Computed values

We ran rVV10 on $\mathrm{Br_{Se}}$ (site 3 of 5) in trigonal Sn$_{2}$Hf$_{2}$S$_{3}$Se$_{5}$ (P3m1, No. 156) (1 in every 15 substituted) (remark: doubtful) and found that its energy of substitution is -0.3 eV.

When CuMoO4-III (P-1) is calculated with HSE06 (remark: not the ground state), the unit-cell edge length a is 4.853 angstrom, the unit-cell parameter b is 4.860 angstrom, the lattice parameter c is 5.978 angstrom, the volumetric mass density is 5.392 g/cm3, the ⟨d$_{NN}$⟩ is 1.822 angstrom and the minimum distance between any two atoms is 1.732 angstrom. Measurements on it find a = 4.737, b = 4.872, c = 5.864 Å (crystal structure determination, on the paper's own axes).

When neutral $\mathrm{V_{S}}$ (site 3 of 4) in monoclinic TaZrHf$_{2}$S$_{8}$ (P2/m, No. 10) (24 atoms per supercell, pure elements as reference) is calculated with HSE06+D3(BJ) (remark: doubtful: it includes the strain energy of another functional's geometry), the formation enthalpy is 4.8 eV.

We ran r2SCAN on the (100) surface of tetragonal Rh$_{4}$WMg$_{3}$ (I4/mmm, No. 139) (10.9 Å thin film) and found that its surface formation energy is 1.9 J/m2.

We ran PET-OMAD-S (machine-learned potential) on monoclinic HgCsBrI$_{2}$ (P2$_{1}$/m, No. 11) and found that its enthalpy of formation is -1.0 eV/atom.

When neutral $\mathrm{H_{i}}$ in hexagonal Mo$_{3}$VN$_{4}$ (P$\bar{6}$m2, No. 187) (supercell of 32 atoms) is calculated with TPSS, the density of states N(E) averaged over approximately E$_{F}$ ± 0.4 eV is 0.378 states/eV per atom.

When neutral $\mathrm{Sb_{Rh}}$ (11-fold site) in hexagonal Rh$_{6}$SrSbAs$_{3}$ (P$\bar{6}$m2, No. 187) (supercell of 33 atoms) is calculated with mBEEF, the density of states N(E) averaged over approximately E$_{F}$ ± 0.4 eV is 0.495 states/eV per atom.

When $\mathrm{Bi_{Sn}}$ in rhombohedral SnSb$_{2}$Te$_{4}$ (R$\bar{3}$m, No. 166) (1 in every 4 substituted) is calculated with optB86b-vdW, the energy of substitution is 0.6 eV.

We ran optB88-vdW on neutral $\mathrm{V_{As}}$ (site 1 of 4) in triclinic Ga$_{6}$InAs$_{4}$Sb$_{3}$ (P1, No. 1) (28 atoms per supercell, pure elements as reference) (remark: doubtful: it includes the strain energy of another functional's geometry) and found that its formation enthalpy is 2.3 eV.

We ran vdW-DF2 on $\mathrm{Zr_{Ca}}$ (site 3 of 3) in 5H-AlCaSi (P$\bar{6}$m2, No. 187) (1 in every 15 substituted) and found that its energy of substitution is 0.7 eV.

When rhombohedral CuGePSe (R3m, No. 160) is calculated with N12, the density of states N(E) averaged over approximately E$_{F}$ ± 0.4 eV is 0.200 states/eV per atom.

When $\mathrm{As_{P}}$ in tetragonal PdFeP (P4/nmm, No. 129) (1 in every 8 substituted) is calculated with r2SCAN (remark: doubtful: the cells may be in different spin or electronic states, so their differences needn't come from the stated change), the density of states N(E) averaged over approximately E$_{F}$ ± 0.4 eV is 0.560 states/eV per atom.

When neutral $\mathrm{V_{O}}$ (site 3 of 3) in monoclinic HfLa$_{2}$O$_{5}$ (C2/c, No. 15) (48 atoms per supercell, pure elements as reference) is calculated with HSE06, the formation enthalpy is 6.6 eV.

When the (100) surface of orthorhombic RhCa$_{3}$ (Pnma, No. 62) (7.6 Å thin film) is calculated with r2SCAN (remark: doubtful), the density of states N(E) averaged over approximately E$_{F}$ ± 0.2 eV is 0.650 states/eV per atom.

When neutral $\mathrm{V_{Zn}}$ in tetragonal Ga$_{2}$ZnCu$_{9}$ (P4/mmm, No. 123) (supercell of 48 atoms) is calculated with r2SCAN, the density of states N(E) averaged over approximately E$_{F}$ ± 0.4 eV is 0.282 states/eV per atom.

We ran r2SCAN+SOC on the (110) surface of orthorhombic Ge$_{3}$C$_{2}$ (Imm2, No. 44) (4.9 Å thin film) and found that its density of states N(E) averaged over approximately E$_{F}$ ± 0.2 eV is 0.237 states/eV per atom.